How well do first-principles methods describe LuOs3B2 (P6/mmm)?

Lattice constant a
- expt.: 5.449 Å (polycrystal, 295 K, powder XRD)
- expt.: 5.457 Å (hexagonal CeCo3B2 type)
- expt.: 5.455 Å (diffraction)
- calculated, r²SCAN: 5.49 Å
- calculated, GGA-PBEsol: 5.472 Å

Volume
- expt.: 13.16 Å³/atom (diffraction)
- calculated, GGA-PBE: 13.31 Å³/atom
- calculated, CHGNet 0.3.0 (machine-learned potential): 13.31 Å³/atom
- calculated, GGA-PBEsol: 12.95 Å³/atom
- calculated, PET-MAD-S 1.6 (machine-learned potential): 13.07 Å³/atom
- calculated, r²SCAN: 13.1 Å³/atom

Band gap
- expt.: 0 eV (a metal, no gap)
- calculated, GGA-PBE: 0.00 eV
- calculated, r²SCAN+SOC: 0.00 eV
- calculated, r²SCAN: 0.00 eV
- calculated, PW91: 0.00 eV
- calculated, GGA-PBEsol: 0.00 eV

Lattice constant c
- expt.: 3.052 Å (hexagonal CeCo3B2 type)
- expt.: 3.058 Å (polycrystal, 295 K, powder XRD)
- expt.: 3.064 Å (diffraction)
- expt.: 3.07 Å (polycrystal, powder XRD)
- calculated, r²SCAN: 3.012 Å
- calculated, GGA-PBEsol: 2.996 Å

Debye temperature
- expt.: 316.2 K (polycrystal, calorimetric, T^3 term of heat capacity below 5 K in 3 T)
- expt.: 355 K (polycrystal, calorimetric, T^3 term of normal-state heat capacity)
- expt.: 316 K (from the low-temperature heat capacity, on a polycrystal)
- calculated, r²SCAN: 408 K